Calculated properties

intermetallic V12Cu3Ni [I4/mmm, #139] by r²SCAN+rVV10 => atomic volume 12.6 Å³/atom
TaCo6Ti5 [Cmmm] by SevenNet-l3i5 (machine-learned potential) => atomic volume 13.4 Å³/atom
HfTiMoPd [P4mm], +1.2% biaxial strain in the (001) plane by r2SCAN meta-GGA => atomic volume 17.1 Å³/atom
VTi2Si3C6 [P3m1, #156], uniaxial strain ε = +2% along [11-20] by r²SCAN+rVV10 => atomic volume 11.5 Å³/atom
intermetallic MnFe2Al3 [P4/mmm, #123] by SevenNet-l3i5 (machine-learned potential) => atomic volume 12.0 Å³/atom
SnC2N2S2 [P-1, #2] by rev-vdW-DF2 => atomic volume 19.5 Å³/atom; vs observed: volume 19.85 Å³/atom (diffraction)
In4Ga2N3As3 [P3m1, #156], ε_biax = +0.75% in the (0001) plane by PET-OMat-S (machine-learned potential) => atomic volume 20.8 Å³/atom
α-Al4SiC4 by HSE06 hybrid DFT => atomic volume 11.1 Å³/atom; vs observed: volume 11.20 Å³/atom (298 K, diffraction)